First-principles data

Q: What does PW91 give for gray arsenic?
A: The volume is 23.0 Å³/atom.
Experiment gives it a volume of 21.30 Å³/atom (4 K, diffraction).

Q: What does DFT (PBE) give for ordered PbS$_{0.5}$Se$_{0.5}$ in R3m, #160?
A: The volume is 38.8 Å³/atom.

Task: estimate the PET-MAD-S 1.6 (machine-learned potential) result for AgGaSeS in I212121.
Answer: volume 23.1 Å³/atom

Q: What does DFT (PBEsol) give for ordered NiSi$_{0.25}$Ge$_{0.75}$ in Pm, #6 (uniaxially strained by +1% along [010])?
A: The volume is 12.8 Å³/atom.

Q: What does MACE-MPA-0 (machine-learned potential) give for CaCdO2 in P4/mmm?
A: The volume is 14.6 Å³/atom.

Task: estimate the PET-MAD-S 1.6+D3(BJ) (machine-learned potential) result for ordered In$_{0.5}$Al$_{0.5}$Sb in P-4m2, #115.
Answer: volume 31.6 Å³/atom

Task: estimate the DFT (LDA) result for InGaAs2 in Aem2.
Answer: volume 24.8 Å³/atom

Task: estimate the EAM (force field) result for ordered W$_{0.75}$Mo$_{0.25}$Fe$_2$ in P3m1, #156.
Answer: volume 12.9 Å³/atom